Computed values

Task: estimate the r2SCAN result for V2PtNi8 (space group C2/m) (remark: doubtful: it includes the strain energy of another functional's geometry).
Answer: formation energy -0.17 eV/atom

Task: estimate the LDA result for the (110) surface of ZrTi2C3 (space group I4/mmm) (4.4 Å film) (remark: doubtful: it includes the strain energy of another functional's geometry).
Answer: surface energy 2.06 J/m2

Task: estimate the r2SCAN result for SnPbGe6Se6Te2 (space group Pm).
Answer: mean electron effective mass 0.21 m_e

Task: estimate the r2SCAN+rVV10 result for IrRuNi6Ge2Si6 (space group R3).
Answer: density of states within about 0.4 eV of the Fermi level 0.312 states/eV per atom

Task: estimate the WC result for a neutral sulfur monovacancy (V_S) in tavorite LiFeSO4F (space group P-1) (32-atom cell, from the pure elements) (remark: doubtful: it includes the strain energy of another functional's geometry).
Answer: formation energy 3.96 eV

When CdSiP2 (I-42d) is measured, a = 5.678, c = 10.431 Å (chalcopyrite, 298 K) and the density is 4 g/cm³ (chalcopyrite).
Q: What does r2SCAN give for CdSiP2 (space group I-42d)?
A: The lattice constant a is 5.694 Å, the lattice constant c is 10.48 Å, the density is 3.957 g/cm³, the mean distance to the nearest neighbour is 2.334 Å and the mean distance from P to its 4 nearest neighbours is 2.411 Å.

Task: estimate the HISS result for MgNb2S4 (space group Pnnm).
Answer: computed smallest direct gap 1.509 eV

Task: estimate the r2SCAN+D3(BJ)-ATM result for the (001) surface of FrCdI3 (space group C2/m) (12.2 Å film).
Answer: electron affinity 2.58 eV

Q: What does r2SCAN+SOC give for gallium at the tantalum position (Ga_Ta) in anti-CdI2-type Ta2C (5.56% Ga)?
A: The density of states within about 0.4 eV of the Fermi level is 0.242 states/eV per atom.

Q: What does LAK give for a neutral native germanium interstitial (Ge_i) in ScRu2Ge2 (space group I4/mmm) (25-atom cell, from the pure elements) (remark: doubtful: it includes the strain energy of another functional's geometry)?
A: The formation energy is 2.58 eV.

In experiments on SnS1.2Se0.8 (alloy, P-3m1), the optical gap is 1.71 eV (300 K, piezoreflectance).
Q: What does rVV10 give for ordered SnS1.2Se0.8 (space group C2/m)?
A: The computed smallest direct gap is 0.713 eV.

Q: What does N12-SX give for neutral sulfur on the phosphorus site (S_P) in a sheet of AuPS2 (32-atom cell)?
A: The ionization energy is 5.77 eV.

Task: estimate the PBEsol result for a (11-20)-oriented film of MgSn2As2 (about 8 Å thick (on the ordered crystal's own axes), with Pb for the outermost Sn).
Answer: ionization energy 4.47 eV

Task: estimate the PBEsol result for a (0001)-oriented film of Ta5Mo2 (about 13 Å thick ({111} on the underlying cubic axes), with V for the outermost Ta).
Answer: work function 3.81 eV

Task: estimate the r2SCAN+rVV10 result for silver at the palladium position (Ag_Pd) in Pd2Sn4Sb (space group R-3m) (1 in 8).
Answer: density of states within about 0.4 eV of the Fermi level 0.430 states/eV per atom

Task: estimate the HSE06 result for TiAu2Zn2 (space group Cmcm).
Answer: density of states within about 0.2 eV of the Fermi level 0.314 states/eV per atom

Task: estimate the LDA result for LiCuAg2ZrSe4 (space group P-42m) (remark: doubtful: it includes the strain energy of another functional's geometry).
Answer: formation energy -0.66 eV/atom

Task: estimate the r2SCAN result for Mn substituting for Ir in CrIr3 (space group Pm-3m) (1 in 24).
Answer: lattice constant a 3.806 Å, mean distance from the doped site to its 12 nearest neighbours 2.699 Å and change in volume per atom -0.003 %

Q: What does HSE06 give for a neutral antimony monovacancy (V_Sb) (site 6 of 6) in ordered Ga0.625Al0.375As0.25Sb0.75 (space group Pm) (32-atom cell, from the pure elements)?
A: The formation energy is 3.16 eV.

Task: estimate the mTASK result for Si substituting for V (12-fold site) in V5Se4 (space group I4/m) (6.67% Si).
Answer: density of states within about 0.4 eV of the Fermi level 0.445 states/eV per atom

Q: What does PBEsol give for Ca2Hf3O8 (space group C2/m)?
A: The static dielectric constant is 15.1.

Task: estimate the HSE06 result for lithium at the silver position (Li_Ag) (site 7 of 8) in AuAg8In3 (space group P3m1) (1 in 32) (remark: doubtful).
Answer: density of states within about 0.4 eV of the Fermi level 0.208 states/eV per atom

Q: What does r2SCAN+SOC give for the (010) surface of CaCu2GaGe (space group Imm2) (12.2 Å film)?
A: The density of states within about 0.2 eV of the Fermi level is 0.459 states/eV per atom.

Q: What does PET-OMAD-S (machine-learned potential) give for Ir2Rh3Pt2 (space group C2/m)?
A: The bulk modulus is 316 GPa.